Calculated properties

Q: What does PBE give for AuAlPBr [R3m]?
A: The DOS within ~0.2 eV of EF is 0.257 states/eV per atom and the average band velocity magnitude at EF is 4.417 10⁵ m/s.

Q: What does PBEsol give for Sn4S5Se2Te [Cm] (remark: doubtful)?
A: The DOS within ~0.4 eV of EF is 0.132 states/eV per atom.

Q: What does PBE+D3(BJ) give for NbMoS3Se [P3m1] (pressurized to 6 GPa)?
A: The mean atomic volume is 17.0 Å³ per atom.

Task: estimate the r²SCAN result for BaSrHf2O6 [Imm2] (+2.25% shear strain between [100] and [010]).
Answer: electron effective mass m* 0.58 m₀

Task: estimate the PBE result for cubic BaTiO3 [Pm-3m] (remark: doubtful).
Answer: harmonic mean of the directional hole effective masses 1.146 m₀

Q: What does HSE06@PBE give for Ag2HgI4 [I-4] (+1.2% biaxial strain in the (001) plane)?
A: The calculated band gap is 2.17 eV.
In the lab, Ag2HgI4 (I-4) shows a band gap of 2.45 eV (nanostructure, diffuse reflectance).

Task: estimate the PBEsol result for Ge2SeTe [P4/mmm] (pressurized to 1.5 GPa).
Answer: isotropic shear modulus μ (Hill approximation) 46.10 GPa, E_Hill 112.2 GPa, elastic stiffness coefficient c11 125.0 GPa, elastic stiffness coefficient c12 69.13 GPa, elastic stiffness coefficient c13 2.93 GPa and elastic stiffness coefficient c33 194.4 GPa

Task: estimate the PBE result for Ge5SiN8 [I-4] (under +2.25% shear between [100] and [001]).
Answer: lowest ω_opt(Γ) (< 0 if imaginary) 152.8 cm⁻¹, average ε∞ 5.678 and isotropically averaged refractive index n(λ → ∞) 2.383

Task: estimate the r²SCAN result for Hf3Ta2S6Se4 [P3m1] (+2.4% biaxial strain in the (0001) plane).
Answer: DOS within ~0.4 eV of EF 0.301 states/eV per atom

Task: estimate the LDA result for ZrSi3O8 [Cmmm].
Answer: enthalpy of formation -3.10 eV per atom

Task: estimate the PBE result for MnTe [P6_3/mmc] (pressurized to 0.5 GPa).
Answer: average band velocity magnitude at EF 3.321 10⁵ m/s and maximum local spin moment 3.778 μ_B
Experimentally, MnTe (NiAs type, P63/mmc) at ambient pressure has an ordered moment of 5 μB (for Mn).

Q: What does HSE03 give for α-MnSO4?
A: The maximum local spin moment is 4.625 μ_B.
In the lab, it shows an ordered moment of 4.8 μB (orthorhombic, for Mn, 4.2 K).

Q: What does PBE give for a sheet of In2Ga2SSe3?
A: The a-axis length is 3.900 angstrom, the lattice parameter b is 6.751 angstrom, the mean nearest-neighbor separation is 2.544 angstrom and the vertical distance between the top and bottom atoms is 5.174 angstrom.

Q: What does r²SCAN give for a free-standing 2D crystal of Sn2PtSSe5 (in-plane strain: +4.5%, biaxial)?
A: The calculated band gap is 1.44 eV.

Task: estimate the r²SCAN result for rutile-type WO2.
Answer: DOS within ~0.2 eV of EF 0.286 states/eV per atom

Task: estimate the r²SCAN result for HfZrV2Si4 [Pmm2].
Answer: a-axis length 3.550 angstrom, lattice parameter b 7.322 angstrom, c 4.810 angstrom, volumetric mass density 6.428 g cm⁻³ and mean nearest-neighbor separation 2.531 angstrom

Q: What does PBEsol give for Pb2SnCrS6 [Amm2]?
A: The calculated band gap is 0.00 eV.

Task: estimate the BLYP result for tetragonal LaOF [P4/nmm].
Answer: mean atomic volume 16.9 Å³ per atom
Experiment gives it a volume of 16.32 Å³/atom (diffraction).

Task: estimate the LAK result for CuAu-ordered InGaP2 [P-4m2].
Answer: mean atomic volume 23.7 Å³ per atom

Task: estimate the AM05 result for BaSnO3 [Pm-3m] (pressurized to 8 GPa).
Answer: calculated band gap 0.82 eV
As measured, BaSnO3 (cubic perovskite, Pm-3m) at ambient pressure has a band gap of 3.17 eV (single crystal, 5 K, optical absorption).

Q: What does GW (G0W0@PBEsol) give for cubic SrTiO3 ((111) plane strained biaxially by -1.5%)?
A: The calculated direct band gap is 3.712 eV.
Experiment gives unstrained SrTiO3 (cubic perovskite, Pm-3m) a smallest direct gap of 3.77 eV (single crystal, 300 K, spectroscopic ellipsometry).

Task: estimate the revPBE result for NaZn2 [P6/mmm].
Answer: elastic Debye temperature θD 285.5 K

Task: estimate the PET-OMat-S (machine-learned potential) result for Mn3Ge [P63/mmc].
Answer: mean atomic volume 11.7 Å³ per atom

Task: estimate the r²SCAN result for ZnTe [P6_3mc].
Answer: calculated band gap 1.81 eV
When ZnTe (F-43m) is measured, the band gap is 2.26 eV.